Relaxed structures from a DFT study of B on S's site in HfS2 (P-3m1)

They can include metastable forms and reference structures, such as a clean host or a free molecule. Learned potentials proposed many of the starting structures, and made any amorphous part.

A periodic cell (BHf18S35, charge -3), relaxed in r2SCAN+rVV10 with forces of up to 0.10 eV/Å left:
54
Lattice="10.8913 0 0 5.4457 9.4321 0 0 0 11.7602" pbc="T T T"
Hf 3.595 0.018 0.037
Hf 7.297 0.02 0.042
Hf 10.892 6.246 0.045
Hf 10.892 0.164 0.098
Hf 9.218 3.06 0.115
Hf 12.572 3.059 0.111
B 10.894 2.098 1.176
S 5.454 5.241 1.425
S 7.276 8.354 1.444
S 10.894 8.381 1.441
S 14.516 8.356 1.448
S 3.661 2.084 1.455
S 7.234 2.091 1.458
S 9.067 5.267 1.452
S 12.716 5.259 1.452
S 1.796 1.069 4.416
S 5.449 1.073 4.428
S 9.108 1.068 4.414
S 3.638 4.212 4.448
S 7.268 4.21 4.444
S 10.897 4.208 4.427
S 5.45 7.347 4.448
S 9.071 7.343 4.436
S 12.73 7.346 4.434
Hf 3.624 0.014 5.84
Hf 7.278 0.017 5.835
Hf 10.897 0.012 5.875
Hf 9.089 3.149 5.861
Hf 12.703 3.148 5.864
Hf 5.451 3.155 5.876
Hf 3.638 6.299 5.895
Hf 7.262 6.297 5.888
Hf 10.901 6.3 5.862
S 3.633 2.099 7.292
S 7.267 2.097 7.288
S 10.897 2.105 7.31
S 5.453 5.244 7.322
S 9.094 5.246 7.303
S 12.704 5.242 7.306
S 7.272 8.393 7.305
S 10.898 8.399 7.281
S 14.516 8.396 7.305
S 1.862 1.028 10.314
S 5.45 1.031 10.341
S 9.038 1.025 10.315
S 3.622 4.179 10.343
S 7.287 4.167 10.343
S 10.9 4.219 10.325
S 9.093 7.338 10.339
S 12.694 7.343 10.345
S 5.447 7.358 10.339
Hf 5.449 3.155 11.723
Hf 3.646 6.281 11.718
Hf 7.257 6.278 11.708

A periodic cell (BHf18S35, charge -1), relaxed in r2SCAN+rVV10 with forces of up to 0.18 eV/Å left:
54
Lattice="10.8913 0 0 5.4457 9.4321 0 0 0 11.7602" pbc="T T T"
Hf 7.197 0.025 0.01
Hf 5.506 3.122 0.022
Hf 7.288 6.209 0.011
Hf 3.539 0.048 0.25
B 11.329 1.842 0.305
S 7.369 2.084 1.439
S 5.462 5.226 1.448
S 9.134 5.15 1.422
S 3.637 2.204 1.499
S 12.684 5.345 1.492
S 7.155 8.289 1.48
S 14.414 8.327 1.506
S 10.85 8.405 1.506
S 1.803 1.058 4.447
S 5.444 1.063 4.452
S 9.086 1.062 4.452
S 3.628 4.197 4.462
S 7.26 4.198 4.464
S 10.887 4.192 4.458
S 5.446 7.347 4.462
S 9.068 7.342 4.459
S 12.706 7.341 4.457
Hf 3.626 0.007 5.877
Hf 7.261 0.006 5.875
Hf 10.891 0.005 5.896
Hf 5.442 3.147 5.895
Hf 9.074 3.147 5.901
Hf 12.703 3.143 5.889
Hf 3.632 6.289 5.89
Hf 7.256 6.29 5.897
Hf 10.889 6.29 5.891
S 3.624 2.097 7.328
S 7.254 2.095 7.321
S 10.892 2.102 7.335
S 5.444 5.242 7.321
S 9.075 5.25 7.326
S 12.707 5.244 7.317
S 7.264 8.396 7.329
S 10.888 8.393 7.314
S 14.515 8.388 7.314
S 5.468 7.208 10.246
S 8.94 0.938 10.285
S 3.776 4.225 10.26
S 10.934 4.371 10.255
S 12.705 7.339 10.344
S 5.312 1.025 10.397
S 7.368 4.108 10.364
S 9.023 7.455 10.405
S 1.598 1.183 10.649
Hf 9.332 3.007 11.749
Hf 12.806 3.46 11.716
Hf 10.831 6.341 11.742
Hf 16.12 9.184 11.748
Hf 3.652 6.281 11.751

A periodic cell (BHf18S35, charge -1, atomic moments summing to 1.2 μB), relaxed in r2SCAN+rVV10:
54
Lattice="10.8913 0 0 5.4457 9.4321 0 0 0 11.7602" pbc="T T T"
Hf 3.62 0.007 0.029
Hf 7.28 0.01 0.031
Hf 10.909 0.038 0.016
Hf 5.442 3.149 0.002
Hf 9.14 3.137 0.022
Hf 3.628 6.274 0.003
Hf 10.894 6.278 0.018
Hf 12.575 3.077 0.055
B 10.879 2.085 1.171
S 3.627 2.097 1.443
S 7.281 2.108 1.446
S 5.451 5.244 1.442
S 12.703 5.244 1.446
S 9.085 5.263 1.448
S 7.279 8.375 1.448
S 10.904 8.393 1.447
S 14.539 8.39 1.448
S 1.814 1.059 4.438
S 5.456 1.061 4.442
S 9.088 1.058 4.432
S 3.639 4.204 4.446
S 7.266 4.2 4.445
S 10.897 4.193 4.436
S 5.451 7.342 4.443
S 9.079 7.34 4.444
S 12.72 7.342 4.439
Hf 0.003 0.004 5.874
Hf 3.636 0.008 5.866
Hf 7.271 0.006 5.865
Hf 9.082 3.15 5.873
Hf 1.823 3.152 5.875
Hf 5.451 3.155 5.88
Hf 3.638 6.295 5.88
Hf 7.261 6.293 5.878
Hf 10.902 6.293 5.867
S 3.636 2.101 7.305
S 7.266 2.099 7.305
S 10.898 2.102 7.305
S 5.449 5.247 7.316
S 9.085 5.248 7.301
S 12.713 5.248 7.306
S 7.268 8.393 7.303
S 10.899 8.392 7.298
S 14.525 8.393 7.309
S 1.85 1.03 10.308
S 5.459 1.049 10.348
S 9.072 1.046 10.335
S 7.268 4.198 10.337
S 10.892 4.242 10.295
S 5.455 7.328 10.336
S 9.087 7.345 10.336
S 12.716 7.349 10.344
S 3.604 4.175 10.368
Hf 7.266 6.285 11.745

A periodic cell (BHf18S35, charge +1), relaxed in r2SCAN+rVV10 with forces of up to 0.17 eV/Å left:
54
Lattice="10.8913 0 0 5.4457 9.4321 0 0 0 11.7602" pbc="T T T"
Hf 5.385 3.143 0.041
Hf 7.3 0.003 0.062
Hf 10.928 6.281 0.102
Hf 14.519 6.3 0.057
Hf 7.232 6.356 0.102
Hf 8.752 3.35 0.421
S 3.538 2.064 1.412
S 12.722 5.081 1.381
S 14.664 8.444 1.384
S 7.242 8.499 1.42
S 5.418 5.241 1.48
S 10.972 8.371 1.484
S 7.101 2.03 1.621
S 9.054 5.435 1.634
S 5.457 1.046 4.484
S 1.83 1.051 4.471
S 9.098 1.052 4.471
S 3.649 4.195 4.473
S 7.28 4.191 4.484
S 10.904 4.187 4.471
S 5.462 7.334 4.474
S 9.094 7.341 4.486
S 12.727 7.335 4.473
Hf 3.643 0.002 5.916
Hf 7.275 -0.001 5.911
Hf 1.836 3.147 5.903
Hf 5.462 3.145 5.911
Hf 9.093 3.142 5.922
Hf 3.648 6.288 5.911
Hf 7.275 6.287 5.915
Hf 10.911 6.289 5.912
Hf 5.463 9.429 5.905
S 3.647 2.101 7.339
S 7.276 2.094 7.347
S 10.915 2.092 7.345
S 5.462 5.238 7.345
S 9.094 5.24 7.349
S 12.721 5.237 7.349
S 7.275 8.38 7.342
S 10.908 8.385 7.348
S 14.539 8.389 7.347
S 2.089 0.913 10.165
S 3.666 4.205 10.278
S 5.459 7.293 10.291
S 5.55 1.058 10.36
S 9.131 1.279 10.419
S 10.715 4.013 10.439
S 7.259 4.202 10.442
S 9.123 7.235 10.393
S 12.697 7.338 10.392
B 10.51 2.288 11.289
Hf 1.889 3.028 11.54
Hf 5.565 9.427 11.572
Hf 9.143 9.394 11.734

A periodic cell (BHf18S35, charge +3), relaxed in r2SCAN+rVV10 with forces of up to 0.20 eV/Å left:
54
Lattice="10.8913 0 0 5.4457 9.4321 0 0 0 11.7602" pbc="T T T"
Hf 0.035 0.01 0.026
Hf 7.301 0.008 0.075
Hf 1.837 3.109 0.072
Hf 10.915 6.273 0.094
Hf 5.394 3.159 0.163
Hf 14.49 6.319 0.196
Hf 7.236 6.365 0.192
S 10.87 8.41 1.427
S 7.294 2.126 1.508
S 9.056 5.217 1.504
S 12.672 5.177 1.544
S 14.569 8.469 1.531
S 3.56 1.899 1.598
S 5.441 5.253 1.576
S 7.367 8.58 1.578
B 1.872 1.047 2.119
S 1.712 1.114 4.047
S 5.396 1.105 4.337
S 8.997 1.105 4.321
S 3.603 4.223 4.34
S 10.803 4.233 4.327
S 5.394 7.337 4.336
S 9.01 7.348 4.337
S 12.65 7.363 4.347
S 7.198 4.221 4.39
Hf 3.637 -0.001 5.75
Hf 12.644 3.257 5.739
Hf 16.202 9.423 5.738
Hf 7.206 0.038 5.754
Hf 5.39 3.179 5.838
Hf 9.012 3.175 5.815
Hf 7.201 6.312 5.827
Hf 10.823 6.31 5.765
Hf 14.466 6.315 5.772
S 10.899 2.086 7.137
S 7.193 8.493 7.141
S 3.503 2.096 7.152
S 7.207 2.111 7.245
S 9.028 5.272 7.248
S 12.645 5.259 7.208
S 10.824 8.423 7.199
S 14.471 8.425 7.203
S 5.373 5.281 7.258
S 1.81 1.063 10.349
S 5.513 1.139 10.356
S 7.114 4.288 10.409
S 9.044 7.245 10.366
S 12.739 7.321 10.429
S 9.151 1.126 10.466
S 10.884 4.088 10.498
S 3.607 4.165 10.5
S 5.465 7.362 10.485
Hf 9.19 9.383 11.55
Hf 8.844 3.292 11.712

A periodic cell (BHf18S35, charge -2, atomic moments summing to 0.7 μB), relaxed in r2SCAN+rVV10:
54
Lattice="10.8913 0 0 5.4457 9.4321 0 0 0 11.7602" pbc="T T T"
Hf 3.604 0.019 0.014
Hf 10.894 6.267 0.02
Hf 7.288 0.02 0.057
Hf 10.908 0.11 0.058
Hf 9.175 3.111 0.063
Hf 12.547 3.057 0.082
B 10.861 2.088 1.168
S 3.627 2.093 1.443
S 7.237 2.11 1.449
S 5.448 5.244 1.429
S 12.703 5.244 1.439
S 9.075 5.271 1.448
S 7.279 8.375 1.446
S 10.892 8.391 1.44
S 14.526 8.357 1.442
S 1.812 1.072 4.422
S 5.454 1.076 4.42
S 9.107 1.074 4.414
S 3.642 4.213 4.441
S 7.269 4.211 4.437
S 10.906 4.206 4.427
S 5.456 7.354 4.441
S 9.081 7.355 4.435
S 12.726 7.351 4.429
Hf 3.637 0.024 5.847
Hf 7.277 0.023 5.832
Hf 10.9 0.02 5.866
Hf 1.823 3.155 5.865
Hf 5.455 3.159 5.869
Hf 9.091 3.159 5.857
Hf 3.642 6.304 5.881
Hf 7.269 6.303 5.875
Hf 10.903 6.302 5.86
S 3.642 2.11 7.295
S 7.273 2.107 7.286
S 10.9 2.114 7.302
S 5.457 5.251 7.307
S 9.093 5.254 7.296
S 12.712 5.253 7.298
S 7.276 8.403 7.293
S 10.906 8.404 7.278
S 14.523 8.406 7.294
S 1.863 1.021 10.296
S 5.463 1.041 10.34
S 9.059 1.042 10.341
S 3.593 4.17 10.342
S 7.267 4.195 10.341
S 10.89 4.248 10.301
S 5.449 7.346 10.333
S 9.085 7.344 10.332
S 12.707 7.359 10.341
Hf 5.433 3.155 11.735
Hf 3.635 6.279 11.73
Hf 7.255 6.29 11.727

A periodic cell (BHf18S35, atomic moments summing to 0.6 μB), relaxed in r2SCAN+rVV10 with forces of up to 0.18 eV/Å left:
54
Lattice="10.8913 0 0 5.4457 9.4321 0 0 0 11.7602" pbc="T T T"
Hf 3.636 6.298 0.041
Hf 7.308 0.004 0.079
Hf 5.4 3.153 0.058
Hf 7.217 6.339 0.09
Hf 10.928 6.262 0.089
Hf 8.736 3.358 0.362
S 3.548 2.053 1.433
S 12.708 5.084 1.395
S 14.662 8.442 1.395
S 7.258 8.476 1.446
S 5.397 5.248 1.495
S 10.969 8.361 1.484
S 7.114 2.033 1.617
S 9.056 5.422 1.618
S 1.828 1.05 4.47
S 5.458 1.049 4.48
S 9.095 1.054 4.468
S 3.647 4.193 4.477
S 7.278 4.188 4.482
S 10.907 4.189 4.476
S 5.464 7.339 4.478
S 9.09 7.347 4.484
S 12.727 7.335 4.476
Hf 0.014 0.002 5.906
Hf 3.645 0.006 5.912
Hf 7.275 0.003 5.906
Hf 1.835 3.14 5.905
Hf 5.463 3.143 5.911
Hf 9.091 3.142 5.918
Hf 3.649 6.287 5.911
Hf 7.277 6.282 5.911
Hf 10.905 6.292 5.911
S 3.649 2.102 7.34
S 7.277 2.095 7.345
S 10.91 2.095 7.345
S 5.463 5.237 7.341
S 9.094 5.237 7.346
S 12.718 5.237 7.342
S 7.275 8.381 7.334
S 10.908 8.388 7.343
S 14.536 8.391 7.344
S 2.095 0.916 10.17
S 3.663 4.205 10.298
S 5.441 7.32 10.29
S 5.553 1.06 10.37
S 9.144 1.272 10.417
S 10.727 4.012 10.421
S 7.236 4.212 10.386
S 9.117 7.241 10.391
S 12.697 7.346 10.388
B 10.517 2.289 11.301
Hf 0.145 0.005 11.604
Hf 1.893 3.022 11.576
Hf 9.139 9.39 11.74

A periodic cell (BHf18S35, charge +2, atomic moments summing to 0.7 μB), relaxed in r2SCAN+rVV10 with forces of up to 0.15 eV/Å left:
54
Lattice="10.8913 0 0 5.4457 9.4321 0 0 0 11.7602" pbc="T T T"
Hf 5.384 3.142 0.069
Hf 10.925 6.31 0.11
Hf 14.52 6.306 0.097
Hf 7.236 6.36 0.115
Hf 12.712 9.411 0.07
Hf 8.751 3.343 0.344
S 3.548 2.06 1.429
S 12.7 5.088 1.408
S 7.258 8.489 1.441
S 14.647 8.465 1.417
S 5.425 5.243 1.499
S 10.952 8.375 1.485
S 7.151 2.037 1.598
S 9.065 5.372 1.615
S 1.829 1.049 4.468
S 5.46 1.049 4.479
S 9.098 1.054 4.47
S 3.649 4.194 4.48
S 7.277 4.19 4.482
S 10.906 4.184 4.472
S 5.462 7.334 4.479
S 9.09 7.341 4.481
S 12.726 7.335 4.482
Hf 3.644 0.004 5.914
Hf 7.277 0.005 5.913
Hf 1.836 3.142 5.905
Hf 5.464 3.144 5.916
Hf 9.09 3.144 5.92
Hf 3.65 6.288 5.92
Hf 7.276 6.285 5.917
Hf 10.904 6.287 5.913
Hf 5.463 9.43 5.906
S 3.649 2.099 7.345
S 10.911 2.092 7.344
S 7.277 8.381 7.344
S 10.908 8.385 7.347
S 7.278 2.098 7.355
S 5.465 5.237 7.353
S 9.091 5.237 7.354
S 12.717 5.235 7.351
S 14.539 8.392 7.353
S 2.025 0.943 10.181
S 3.666 4.216 10.302
S 5.452 7.304 10.317
S 5.546 1.062 10.364
S 9.157 1.264 10.36
S 10.741 3.996 10.363
S 7.241 4.213 10.437
S 9.116 7.238 10.391
S 12.701 7.33 10.399
B 10.554 2.272 11.128
Hf 1.928 3.075 11.593
Hf 5.553 9.384 11.63
Hf 9.125 9.407 11.697

A periodic cell (BHf18S35, charge +5), relaxed in r2SCAN+rVV10 with forces of up to 0.16 eV/Å left:
54
Lattice="10.8913 0 0 5.4457 9.4321 0 0 0 11.7602" pbc="T T T"
Hf 5.449 3.111 0.082
Hf 7.289 6.303 0.106
Hf 14.505 6.3 0.09
S 3.546 2.116 1.385
S 7.364 2.112 1.369
S 9.096 5.132 1.376
S 12.693 5.145 1.388
S 10.895 8.379 1.388
S 7.181 8.453 1.373
S 14.599 8.46 1.369
S 5.448 5.232 1.473
S 1.589 1.211 4.301
S 9.298 1.206 4.29
B 10.89 2.114 4.292
S 10.895 3.958 4.322
S 5.436 1.04 4.382
S 12.696 7.345 4.373
S 5.449 7.406 4.438
S 9.085 7.357 4.369
S 3.577 4.156 4.455
S 7.314 4.154 4.454
Hf 5.444 3.169 5.822
Hf 3.657 6.278 5.803
Hf 7.245 6.279 5.789
Hf 10.886 6.329 5.796
Hf 9.15 9.39 5.84
Hf 12.639 9.396 5.821
Hf 1.907 3.192 6.106
Hf 8.987 3.191 6.102
Hf 5.444 9.343 6.072
S 3.67 2.025 7.31
S 7.228 2.023 7.301
S 5.449 5.248 7.257
S 9.116 5.314 7.293
S 12.662 5.321 7.292
S 7.333 8.393 7.286
S 10.902 8.371 7.255
S 14.443 8.401 7.283
S 10.894 2.098 7.374
S 3.742 4.252 10.241
S 7.144 4.262 10.24
S 5.452 7.184 10.236
S 1.772 1.077 10.307
S 5.441 1.074 10.304
S 9.117 1.066 10.287
S 10.899 4.126 10.313
S 9.057 7.314 10.314
S 12.733 7.304 10.307
Hf 8.883 3.248 11.483
Hf 2.016 3.251 11.506
Hf 5.446 9.201 11.474
Hf 10.893 6.29 11.711
Hf 9.087 9.418 11.704
Hf 12.697 9.416 11.688

A periodic cell (BHf18S35, charge +4, atomic moments summing to 0.6 μB), relaxed in r2SCAN+rVV10 with forces of up to 0.16 eV/Å left:
54
Lattice="10.8913 0 0 5.4457 9.4321 0 0 0 11.7602" pbc="T T T"
Hf 5.454 3.116 0.084
Hf 7.285 6.294 0.106
Hf 14.502 6.301 0.092
S 3.552 2.12 1.385
S 7.361 2.109 1.376
S 9.096 5.133 1.376
S 12.694 5.148 1.392
S 7.181 8.445 1.372
S 10.899 8.379 1.396
S 14.595 8.456 1.376
S 5.443 5.233 1.478
S 1.601 1.191 4.279
S 9.279 1.184 4.288
B 10.882 2.105 4.292
S 10.892 3.966 4.291
S 5.438 1.052 4.378
S 9.08 7.344 4.38
S 12.708 7.332 4.357
S 5.445 7.411 4.447
S 3.573 4.161 4.458
S 7.32 4.159 4.458
Hf 5.447 3.173 5.833
Hf 3.649 6.286 5.816
Hf 7.243 6.282 5.811
Hf 10.904 6.308 5.792
Hf 9.121 9.414 5.823
Hf 12.685 9.412 5.774
Hf 1.858 3.173 6.062
Hf 9.039 3.168 6.067
Hf 5.446 9.395 6.052
S 10.908 8.383 7.225
S 3.66 2.043 7.3
S 7.223 2.032 7.282
S 5.439 5.25 7.268
S 9.112 5.31 7.293
S 12.678 5.304 7.296
S 7.325 8.388 7.296
S 14.454 8.386 7.28
S 10.896 2.099 7.424
S 3.74 4.251 10.248
S 7.145 4.26 10.238
S 5.45 7.187 10.243
S 1.77 1.076 10.322
S 5.444 1.076 10.313
S 9.113 1.065 10.296
S 10.895 4.127 10.325
S 9.055 7.312 10.324
S 12.732 7.306 10.312
Hf 8.877 3.247 11.491
Hf 2.014 3.255 11.516
Hf 5.441 9.202 11.485
Hf 10.896 6.295 11.717
Hf 9.091 9.417 11.711
Hf 12.697 9.415 11.694

A periodic cell (BHf18S35, charge +5), relaxed in r2SCAN+rVV10 with forces of up to 0.18 eV/Å left:
54
Lattice="10.8913 0 0 5.4457 9.4321 0 0 0 11.7602" pbc="T T T"
Hf 5.43 3.115 0.049
Hf 7.26 6.301 0.082
Hf 14.472 6.313 0.053
S 3.521 2.115 1.348
S 7.336 2.117 1.34
S 9.072 5.128 1.344
S 12.656 5.156 1.346
S 7.147 8.458 1.346
S 14.565 8.459 1.34
S 5.409 5.233 1.445
S 10.863 8.38 1.363
B 1.789 3.096 4.188
S 5.372 1.031 4.33
S 9.085 1.032 4.324
S 12.678 7.241 4.325
S 7.227 4.116 4.365
S 5.384 7.305 4.37
S 9.076 7.31 4.368
S 1.784 1.292 4.471
S 3.351 4.002 4.461
S 11.112 3.997 4.466
Hf 12.678 9.388 5.65
Hf 5.477 3.059 5.83
Hf 8.967 3.054 5.837
Hf 7.236 6.245 5.776
Hf 10.879 6.328 5.83
Hf 14.48 6.317 5.832
Hf 16.221 9.347 5.833
Hf 9.132 9.357 5.84
Hf 12.663 3.09 6.63
S 7.227 1.991 7.227
S 5.377 5.176 7.172
S 9.086 5.175 7.172
S 7.225 8.386 7.171
S 10.911 8.364 7.231
S 14.439 8.366 7.227
S 3.757 1.967 7.412
S 10.694 1.957 7.405
S 12.676 5.374 7.41
S 3.71 4.254 10.217
S 7.111 4.268 10.203
S 5.425 7.189 10.209
S 1.738 1.078 10.284
S 5.412 1.075 10.282
S 9.078 1.065 10.256
S 10.866 4.128 10.283
S 9.015 7.314 10.277
S 12.7 7.314 10.28
Hf 8.846 3.248 11.449
Hf 5.407 9.206 11.45
Hf 1.982 3.254 11.482
Hf 10.854 6.305 11.672
Hf 9.059 9.41 11.672
Hf 12.666 9.422 11.669

A periodic cell (BHf18S35, charge +1), relaxed in r2SCAN+rVV10 with forces of up to 0.17 eV/Å left:
54
Lattice="10.8913 0 0 5.4457 9.4321 0 0 0 11.7602" pbc="T T T"
Hf 3.671 0.042 0.047
Hf 10.954 6.366 0.004
Hf 3.691 6.312 0.112
Hf 7.282 6.388 0.101
Hf 12.775 9.352 0.117
Hf 16.295 9.368 0.13
B 9.231 1.509 0.527
S 7.63 2.164 1.329
S 9.141 5.138 1.309
S 3.678 2.166 1.426
S 12.682 5.137 1.432
S 5.535 5.182 1.481
S 7.262 8.431 1.541
S 10.891 8.381 1.508
S 14.472 8.186 1.611
S 1.818 1.059 4.472
S 5.454 1.055 4.467
S 9.086 1.051 4.462
S 3.632 4.203 4.473
S 7.265 4.2 4.469
S 10.898 4.196 4.46
S 5.455 7.347 4.474
S 9.081 7.341 4.47
S 12.706 7.343 4.468
Hf 0.005 0.007 5.913
Hf 3.635 0.005 5.909
Hf 7.265 0.004 5.904
Hf 9.084 3.15 5.889
Hf 1.819 3.152 5.907
Hf 5.447 3.151 5.903
Hf 7.267 6.298 5.906
Hf 10.897 6.295 5.899
Hf 14.524 6.307 5.898
S 3.634 2.1 7.344
S 7.268 2.103 7.334
S 10.891 2.102 7.343
S 9.083 5.244 7.335
S 5.442 5.252 7.331
S 12.716 5.252 7.331
S 7.267 8.393 7.348
S 10.897 8.389 7.34
S 14.527 8.397 7.348
S 11.104 4.305 10.187
S 7.074 4.396 10.188
S 3.752 4.187 10.287
S 5.516 1.009 10.401
S 9.029 1.078 10.354
S 12.789 7.335 10.373
S 5.419 7.357 10.41
S 9.088 7.391 10.372
S 1.725 1.052 10.479
Hf 9.079 3.51 11.215
Hf 2.037 3.251 11.611
Hf 5.582 3.132 11.758

A periodic cell (BHf18S35, atomic moments summing to 0.6 μB), relaxed in r2SCAN+rVV10 with forces of up to 0.20 eV/Å left:
54
Lattice="10.8913 0 0 5.4457 9.4321 0 0 0 11.7602" pbc="T T T"
Hf 10.909 6.264 0.047
Hf 7.205 0.075 0.086
Hf 8.943 3.103 0.118
Hf 5.475 3.164 0.077
Hf 7.322 6.211 0.057
B 9.526 0.922 0.519
S 7.203 8.444 1.336
S 14.724 8.626 1.319
S 3.507 2.095 1.409
S 12.778 5.215 1.411
S 9.102 5.192 1.52
S 5.421 5.318 1.451
S 10.854 8.356 1.483
S 7.013 2.125 1.596
S 1.848 1.073 4.433
S 5.474 1.066 4.442
S 9.109 1.079 4.429
S 3.663 4.209 4.438
S 7.295 4.215 4.443
S 10.929 4.214 4.442
S 5.481 7.359 4.436
S 9.107 7.362 4.443
S 12.743 7.359 4.431
Hf 0.032 0.025 5.859
Hf 3.663 0.022 5.874
Hf 7.293 0.021 5.869
Hf 1.852 3.163 5.874
Hf 5.482 3.161 5.866
Hf 9.107 3.168 5.876
Hf 3.663 6.307 5.866
Hf 7.295 6.306 5.872
Hf 10.924 6.313 5.876
S 3.668 2.121 7.303
S 7.296 2.114 7.308
S 10.92 2.117 7.306
S 5.476 5.255 7.296
S 9.112 5.262 7.311
S 12.736 5.265 7.308
S 7.289 8.407 7.3
S 10.925 8.41 7.307
S 14.556 8.408 7.3
S 1.988 1.136 10.18
S 5.511 7.059 10.176
S 9.079 0.955 10.344
S 5.467 1.09 10.34
S 7.242 4.117 10.35
S 3.662 4.267 10.253
S 9.133 7.283 10.345
S 12.688 7.384 10.378
S 10.827 4.077 10.479
Hf 5.757 9.212 11.26
Hf 2.002 3.261 11.6
Hf 14.543 6.39 11.739
Hf 9.147 9.409 11.728

A periodic cell (BHf18S35, charge +1), relaxed in r2SCAN+rVV10 with forces of up to 0.17 eV/Å left:
54
Lattice="10.8913 0 0 5.4457 9.4321 0 0 0 11.7602" pbc="T T T"
Hf 3.717 0.029 0.002
Hf 14.559 6.421 0.015
Hf 7.208 0.099 0.124
Hf 8.984 3.142 0.142
Hf 5.477 3.195 0.103
Hf 7.336 6.266 0.104
Hf 10.93 6.302 0.058
B 9.543 0.951 0.535
S 7.193 8.502 1.308
S 14.751 8.667 1.333
S 3.514 2.133 1.438
S 12.78 5.25 1.433
S 9.104 5.224 1.546
S 5.428 5.35 1.484
S 10.865 8.389 1.513
S 7.044 2.161 1.609
S 1.845 1.068 4.457
S 5.472 1.064 4.472
S 9.106 1.076 4.456
S 3.661 4.207 4.464
S 7.293 4.212 4.472
S 10.921 4.205 4.468
S 5.478 7.355 4.462
S 9.1 7.357 4.472
S 12.742 7.357 4.465
Hf 0.029 0.023 5.882
Hf 3.657 0.021 5.904
Hf 7.291 0.022 5.902
Hf 1.849 3.16 5.898
Hf 5.479 3.162 5.896
Hf 9.104 3.163 5.91
Hf 3.664 6.302 5.897
Hf 7.288 6.303 5.904
Hf 10.919 6.307 5.902
S 3.665 2.119 7.331
S 7.29 2.113 7.343
S 10.92 2.111 7.335
S 5.474 5.25 7.332
S 9.106 5.258 7.342
S 12.735 5.257 7.336
S 7.284 8.403 7.333
S 10.921 8.405 7.335
S 14.556 8.403 7.331
S 2.003 1.186 10.188
S 5.514 7.073 10.202
S 3.671 4.304 10.289
S 9.059 0.995 10.365
S 5.475 1.127 10.372
S 7.256 4.161 10.416
S 9.122 7.325 10.38
S 12.696 7.42 10.411
S 10.836 4.115 10.49
Hf 5.751 9.26 11.215
Hf 2.01 3.292 11.619

A periodic cell (BHf36S71, charge -2, atomic moments summing to 0.6 μB), relaxed in r2SCAN+rVV10:
108
Lattice="10.8913 -6.2881 -5.8801 0 12.5762 -5.8801 10.8913 6.2881 5.8801" pbc="T T T"
S 10.888 -2.078 -7.322
S 9.08 1.04 -7.304
S 12.69 1.042 -7.304
S 7.258 4.182 -7.313
S 10.889 4.178 -7.31
S 14.518 4.183 -7.313
S 5.437 7.334 -7.313
S 9.074 7.333 -7.324
S 12.701 7.333 -7.324
S 16.336 7.334 -7.311
S 3.628 10.484 -7.302
S 7.249 10.481 -7.308
S 10.887 10.474 -7.321
S 14.525 10.48 -7.306
S 18.147 10.482 -7.3
Hf 10.886 -0.057 -5.853
Hf 5.45 3.125 -5.877
Hf 9.072 3.119 -5.872
Hf 12.705 3.119 -5.871
Hf 16.324 3.126 -5.875
Hf 7.251 6.279 -5.89
Hf 10.888 6.276 -5.894
Hf 14.523 6.278 -5.888
Hf 18.156 6.296 -5.877
Hf 5.425 9.435 -5.871
Hf 9.065 9.431 -5.891
Hf 12.707 9.429 -5.89
Hf 16.35 9.434 -5.869
Hf 7.243 12.583 -5.871
Hf 14.533 12.583 -5.87
Hf 18.192 12.595 -5.851
Hf 10.884 -6.164 -5.792
Hf 9.184 -3.22 -5.794
Hf 12.589 -3.217 -5.788
Hf 3.583 12.593 -5.85
B 10.887 -4.203 -4.708
S 5.443 5.236 -4.454
S 9.072 5.243 -4.458
S 12.702 5.242 -4.456
S 16.331 5.236 -4.452
S 7.264 8.372 -4.456
S 10.885 8.377 -4.462
S 14.51 8.373 -4.455
S 9.079 11.519 -4.454
S 12.695 11.519 -4.455
S 9.071 -1.033 -4.413
S 12.699 -1.028 -4.409
S 7.257 2.09 -4.449
S 10.889 2.101 -4.443
S 14.518 2.088 -4.447
S 3.626 8.377 -4.447
S 18.15 8.375 -4.448
S 1.833 11.508 -4.411
S 5.454 11.517 -4.442
S 16.323 11.517 -4.441
S 19.939 11.509 -4.409
S 1.829 1.033 -1.439
S 5.435 1.034 -1.423
S 9.069 1.046 -1.432
S 12.706 1.044 -1.431
S 16.339 1.039 -1.422
S 19.943 1.031 -1.443
S 3.621 4.187 -1.422
S 7.256 4.185 -1.425
S 10.886 4.186 -1.425
S 14.516 4.184 -1.427
S 18.153 4.188 -1.423
S 5.44 7.331 -1.426
S 9.074 7.332 -1.425
S 12.702 7.332 -1.426
S 16.332 7.332 -1.428
S 7.255 10.475 -1.426
S 10.888 10.476 -1.428
S 14.519 10.476 -1.425
S 9.069 13.622 -1.428
S 12.703 13.619 -1.429
S 10.889 16.769 -1.415
Hf 10.887 0.002 -0.006
Hf 5.379 3.135 -0.009
Hf 9.056 3.138 0.005
Hf 12.717 3.139 0.004
Hf 16.394 3.14 -0.007
Hf 3.593 6.234 -0.009
Hf 18.177 6.235 -0.009
Hf 7.243 6.275 -0.004
Hf 10.888 6.276 0.004
Hf 14.531 6.273 -0.004
Hf 9.067 9.432 0.003
Hf 12.708 9.431 0.003
Hf 10.886 12.588 -0.006
Hf 14.509 12.586 0.003
Hf 9.102 15.765 -0.003
Hf 12.675 15.764 -0.005
S 7.255 2.094 1.432
S 10.887 2.088 1.429
S 14.518 2.096 1.431
S 5.436 5.232 1.432
S 9.07 5.236 1.433
S 12.706 5.235 1.434
S 16.336 5.235 1.436
S 7.258 8.377 1.433
S 10.887 8.379 1.43
S 14.518 8.374 1.432
S 9.075 11.525 1.433
S 12.698 11.525 1.431
S 10.889 14.666 1.438
S 3.653 2.075 1.471
S 18.122 2.078 1.469
